First-principles data

| formula | symmetry | system | expt. | method | remark | result |
|---|---|---|---|---|---|---|
| InNaSi2O6 pyroxene | - | - | - | DD-r2SCANH with spin-orbit coupling | - | DD-r2SCANH minimum direct gap minus fundamental gap 0.16 eV |
| PTeO5 | Pnma | (011) surface | - | DFT-r2SCAN | - | surface energy 0.2 J m-2 |
| (103) tetragonal Co2CaGe2 surface | I4/mmm | - | - | DFT-r2SCAN | - | surface energy 1.1 J m-2 |
| distorted perovskite HfCaS3 | - | - | - | DFT-HSE06 | - | calculated minimum direct energy gap 2.34 eV |
| Sr3TaSb3O | Pnma | temperature: 600, carriers: holes, doping: 19 | - | DFT-r2SCAN | - | AMSET p-type PF_best/PF_worst at 600 K and the optimal doping for the best axis 16.7; peak p-type ZT at 600 K with an assumed lattice thermal conductivity 0.16; deformation potential constant for holes 1.8 eV; electronic contribution to the dielectric constant as entered in AMSET 8.0 |
| tetragonal In3SbTe2 | I4/mmm | - | - | r2SCAN+rVV10 | - | magnetization M 0.0 μ_B/atom |
| monoclinic Au2Y5 | C2/c | - | - | DFT-r2SCAN | - | incompressibility 58 GPa |
| Nb7Mo5 | P4/mmm | - | - | DFT-r2SCAN | - | middle principal plasma frequency normalised by the highest 1; solar-weighted absorptance of a planar surface 32 %; luminous transmittance in daylight (10 nm film) 16 %; plasmonic figure of merit −ε′/ε″ at 633 nm 0.14; reflectance (633 nm) 61 %; reflectance difference between polarizations at 633 nm 0 points |
| (102) tetragonal MgCu2GeTe4 surface | I-4 | - | - | DFT-r2SCAN | may be polar | surface energy 0.4 J m-2 |
| monoclinic Fe2Sc2Si2C | C2/m | - | - | time-dependent r2SCAN | - | TDDFT principal electron energy-loss peak position 19.1 eV |
| tetragonal Ga2AsSe | P4/mmm | - | - | DFT-r2SCAN | - | E_form -0.3 eV/atom |
| β-V3S | - | - | - | Meep, on r2SCAN | - | photomask dense-line image contrast 93.7 %; best focus (BF) difference between two pitches on the photomask 12.3 nm |
| delafossite AgInO2 | R-3m | - | highest zone-centre phonon = 614 cm⁻¹ (3-layer polytype, powder, Raman) | r2SCANh | without LO-TO splitting | highest optical phonon frequency at Γ 624 1/cm |
| orthorhombic CrOF | Pmn21 | - | - | Boltzmann equation in r2SCAN+U | without scattering by spins | lattice thermal conductivity anisotropy κ_max/κ_min at room temperature (r2SCAN+U, BTE) 1.64; r2SCAN+U BTE phonon thermal conductivity κph in the direction of poorest heat conduction at room temperature 17.54 W/mK; directionally averaged κL at room temperature (BTE, r2SCAN+U) 21.37 W/mK; mean phonon thermal conductivity κph at room temperature and 50 nm grain size calculated using r2SCAN with a Hubbard U correction 11.1 W/mK |
| CdSiAsP | I212121 | - | - | DFT-r2SCAN | - | clamped-ion permittivity ε∞ computed with the r2SCAN functional 10.37 |
| cubic InTi3N | Pm-3m | - | density = 6.15 g/cm³ (cubic, X-ray density) | r2SCAN+rVV10 | - | density 6.18 g/cm^3; decomposition energy (negative if stable) 27 meV atom⁻¹; cohesive energy Ec 5.45 eV/atom; DOS at EF 0.44 per eV per atom |
| (102) tetragonal MgTb2 surface | I4/mmm | - | - | DFT-r2SCAN | - | surface energy 1.0 J m-2 |
| orthorhombic PbRu2Th2 | Cmmm | - | - | rev-vdW-DF2 | - | magnetization M 0.0 μ_B/atom |
| rhombohedral RaNb2O11P2 | R-3c | - | - | Boltzmann equation in r2SCAN | - | wave-like tunneling fraction of the lattice thermal conductivity at room temperature from the Boltzmann transport equation with r2SCAN 26.26 %; ratio of the largest to the smallest principal lattice thermal conductivity at room temperature calculated with r2SCAN 1.44; minimum over directions of the r2SCAN lattice thermal conductivity (LTC) at room temperature 1.25 W/mK; r2SCAN average phonon linewidth-to-frequency ratio at room temperature 3.4 %; average lattice thermal conductivity at room temperature from the Boltzmann transport equation with r2SCAN 1.62 W/mK |
| Mg3MoN4 | Pmn21 | - | - | DFT-HSE06 | - | electron complexity factor (HSE06) 1.9; HSE06 electron effective mass along the lightest direction 2.33 m_0; largest principal electron effective mass (HSE06) 11.08 m_0; minimum vertical separation between the two lowest conduction bands near the CBM (HSE06) 0.01 eV; assured electron complexity factor (HSE06) 1.1; assured electron DOS mass mde calculated with the HSE06 hybrid functional 2.97 m_0 |
| hexagonal Hf3InN2 | P63/mmc | - | - | r2SCAN, from the optical spectrum | - | free-carrier plasma frequency ωp 3.04 eV |
| tetragonal SnS2 | P42/nmc | - | - | r2SCAN+rVV10 | - | magnetization M 0.0 μ_B/atom |
| monoclinic BaAsF | P21/m | - | - | r2SCAN+rVV10 | - | V/N 26 Å³ per atom |
| tetragonal perovskite VPbO3 | - | - | - | Slack's formula on r2SCAN+U's elastic constants | - | Slack-model lattice thermal conductivity κL at room temperature 9.8 W/mK |
| cubic Pd3SrO4 | Pm-3n | - | - | DFT-r2SCAN | - | shear modulus 71 GPa; E-modulus 187 GPa |
| monoclinic RuNi3Si4 | Pm | - | - | r2SCAN, from the Fermi surface | - | mean plasma frequency 3.56 eV |
| tetragonal Fe5Si2B | I4/mcm | - | - | DFT-r2SCAN | - | maximum local magnetic moment 2.34 μ_B; magnetization 0.00 T; magnitude of the spin polarization at the Fermi level 0.00 %; energy of the lowest non-ferromagnetic order relative to the ferromagnetic state -5 meV per magnetic atom |
| K2MnBr5 | I4mm | - | - | r2SCAN+rVV10 | - | density 3.37 g/cm^3; decomposition energy (negative if stable) 41 meV atom⁻¹; cohesive energy Ec 3.04 eV/atom |
| ReAlGe | P4/nmm | - | - | TASK | - | excess of the minimum direct energy gap over Eg (DFT, TASK functional) 0.63 eV |
| tetragonal RuBaGe | P4/nmm | - | - | DFT-r2SCAN | - | incompressibility 21 GPa |
| orthorhombic WTa | Cmmm | - | - | r2SCAN+rVV10 | - | width of the photon-energy interval showing hyperbolic behaviour 0.00 eV; C* 3; perceptual lightness L* 79; colour coordinate a* 1; b* component in CIE L*a*b* color space 3; minimum ħω_p over polarizations 7.76 eV |
| hexagonal VGe2 | P6222 | - | - | r2SCAN, for the best-conducting or the mean polarisation | above a zero of ε1 at 0.56 eV that is too damped to count | lowest plasmon resonance energy (max-conductivity or avg. polarization) 19.40 eV |